seifertite (SiO2) (Pbcn) by r2SCAN meta-GGA → theoretical smallest direct gap 6.724 eV [measured: SiO2 (P42/mnm): optical gap = 8.75 eV (single crystal, 290 K, optical absorption threshold)]
NbTi3O8 (P2/m) by DFT (PBE) → volume 11.0 Å³ per atom
CdZn2Sn (F-43m) by SCAN → theoretical band gap 0.00 eV
LiBaBi (P-62m), ε_[0001] = +2%, uniaxial by PBE+D3 → energy relative to the unstrained cell 1.904 meV/atom, uniaxial stress, positive in tension 0.898 GPa
Ni3Cu3Sn2 (R-3m) by DFT (PBE) → formation energy -0.05 eV per atom
SbScSe2Te (R3m) by PBE+D3(BJ) → elastic constant C33 59.98 GPa, elastic constant C44 28.00 GPa, Poisson's ratio (Hill average) 0.233
MnCu2 (Pnma), +4.5% [100] uniaxial strain, lateral dimensions fixed by DFT (PBE) → net magnetic moment 0.00 μB per atom
Pb3Ta3C4Ge2 (P3m1) by DFT (PBEsol) (remark: doubtful: it includes the strain energy of another functional's geometry) → formation energy 0.73 eV per atom